MACE-MPA-0 (machine-learned potential) run on TaTeSe, isolated sheet finished: minimum optical phonon frequency ω_min at the Γ point (imaginary modes negative) = 69.46 cm⁻¹
DFT (PBEsol) run on monoclinic Cd2ZnTe3 in Cm, no. 8, Cm atomic arrangement finished: E_f = -0.38 eV/atom
rev-vdW-DF2 run on rhombohedral HfNbCN in R3m, no. 160 finished: electronic density of states near the Fermi level (within about 0.2 eV) = 0.323 states/eV per atom, ⟨vF⟩ = 6.766 10⁵ m/s
PET-OMat-S (machine-learned potential) run on face-centered cubic metallic silver, under uniaxial strain of -2% in the [001] direction finished: ΔE vs. the undeformed cell = 0.578 meV/atom, axial stress under uniaxial loading (tensile positive) = -0.515 GPa
DFT (PBEsol) run on orthorhombic ZrTiNbN3 in Imm2, no. 44, biaxial ε∥ = -0.8%, (001) plane finished: cell volume per atom = 10.5 Å^3/atom
DFT (PBEsol) run on rhombohedral In2SbBi in R3m, no. 160, biaxial ε∥ = -0.8%, (0001) plane finished: calculated E_gap = 0.00 eV
SevenNet-0 (machine-learned potential) run on tetragonal Ba2SnPbO6 in P4/mmm, no. 123, pressurized to 4 GPa finished: cell volume per atom = 15.1 Å^3/atom
HSE06@PBE run on Ag2PbP2O7 in P-1, -3% uniaxial strain along [100] finished: calculated Eg^dir = 3.720 eV
DFT (PBE) run on Ba2ScTaO6 in P4/mmm finished: theoretical density = 6.933 g/cm³, avg. NN distance rNN = 2.183 Å, a-axis lattice constant = 4.127 Å, unit cell dimension c = 8.389 Å, ⟨d⟩ from the Sc site to its 6 NNs = 2.120 Å
DFT (PBEsol) run on tetragonal MoAg in P4/mmm, no. 123, biaxial ε∥ = -1.2%, (001) plane finished: electronic density of states near the Fermi level (within about 0.2 eV) = 0.650 states/eV per atom, ⟨vF⟩ = 5.943 10⁵ m/s, average in-plane normal stress (+ tensile, − compressive) = -4.936 GPa
DFT (PBEsol) run on rhombohedral ZnIrP2 in R3m, no. 160 finished: E_f = -0.10 eV/atom
PBEsol+D3 run on orthorhombic Al3PAs2 in Cmc21, no. 36, under uniaxial strain of +3% in the [010] direction finished: harmonic average of the effective mass of holes over crystal directions = 0.329 m_0
revPBE run on PbSb2O6 in P-31m, at 4.5 GPa finished: cell volume per atom = 14.7 Å^3/atom; vs measured: PbSb2O6 (P-31m) at ambient pressure: volume = 14.54 Å³/atom (diffraction)
DFT-LDA run on hexagonal WReS2Se2 in P-6m2, no. 187 (remark: doubtful: it includes the strain energy of another functional's geometry) finished: E_f = -0.51 eV/atom
PBE0@PBE run on orthorhombic W2MoO9 in Cmmm, no. 65, under uniaxial strain of +2% in the [100] direction finished: calculated E_gap = 2.46 eV
HSE06+D3(BJ) run on ZnIn2S4 (zinc thioindate), isolated sheet, isotropic in-plane strain of -1.2% finished: calculated E_gap = 0.15 eV